Calculated properties

| formula | symmetry | system | expt. | method | calculated band gap [eV] |
|---|---|---|---|---|---|
| SrPb3 | Pm-3m | +2% biaxial strain in the (111) plane | unstrained SrPb3 (Pm-3m): band gap 0 eV (a metal, no gap) | SCAN | 0.00 |
| HgTe | P3221 | - | HgTe (F-43m): band gap 0.0 eV (300 K) | PBE+D3 | 0.20 |
| YB3O6 (yttrium metaborate) | Ibam, No. 72 | under biaxial strain of +1.2% in the (100) plane | - | r2SCAN+SOC | 5.58 |
| tetragonal barium titanium oxide | - | under biaxial strain of +1% in the (100) plane | BaTiO3 (P4mm): band gap 3.2 eV (undoped) | GW (G0W0 from PBE) | 3.37 |
| ordered WS1.5Se0.5 | P-3m1, No. 164 | - | - | r2SCAN+D3(BJ) | 0.66 |
| layered perovskite SRO214 | - | under biaxial strain of +3% in the (100) plane | - | PBE | 0.00 |
| Nb2CS2 | - | nanosheet, uniaxial strain of +3% parallel to the shortest primitive vector | - | LDA | 0.00 |
| W2Mo2Se7Te | P3m1 | - | - | HSE06@PBE | 1.04 |
| ceria (cerium(IV) oxide) | - | under biaxial strain of -1% in the (001) plane | unstrained CeO2 (fluorite, Fm-3m): band gap 3.2 eV (single crystal, UV-visible absorption) | HSE06 | 3.63 |
| NaNbN2 | R-3m, No. 166 | - | - | PBEsol | 1.01 |
| YCu2Er | Fm-3m, No. 225 | with the lattice vectors of YCu2In | - | PBEsol | 0.00 |
| WMo2S4Se2 | P3m1, No. 156 | uniaxial strain ε = +1.5% along [1-100] | - | PBE0@PBE | 1.71 |